| crystal | symmetry | case | method | remark | result | observed |
|---|---|---|---|---|---|---|
| Ag5SbS4 | Cmc21, orthorhombic | +1% biaxial strain in the (010) plane | GGA-PBEsol | - | largest S–ligand distance in the first coordination shell 2.886 Å; perpendicular strain ε⊥ along the (010) normal -1.194 % | - |
| CuPt-ordered In2PAs | - | +0.5% uniaxial strain along [0001] | PBE0 | - | calculated Eg^dir 1.216 eV | - |
| AlMo2Zr3N6 | P3m1, trigonal | - | GGA-PBEsol | - | formation energy per atom -1.1 eV per atom | - |
| ZnMgH3F | Amm2, orthorhombic | - | HSE06+D3(BJ) | - | calculated Eg^dir 3.430 eV | - |
| ZnBaOS | Cmcm, orthorhombic | +3.6% biaxial strain in the (100) plane | CHGNet 0.3.0 (machine-learned potential) | - | mean atomic volume 21 Å3/atom | unstrained ZnBaOS (Cmcm): volume = 19.47 Å³/atom (240 K, diffraction) |
| WLuAs3 | R-3c, rhombohedral | at 8 GPa | GGA-PBEsol | - | change in cell volume -6.810 % | - |
| SnTiSr2O6 | P4/mbm, tetragonal | - | GGA-PBE | without LO-TO splitting | highest phonon wavenumber at q = 0 (without LO–TO splitting) 749 cm-1 | - |
| AlCuNF | P3m1, trigonal | - | WC | without LO-TO splitting | highest phonon wavenumber at q = 0 (without LO–TO splitting) 783 cm-1 | - |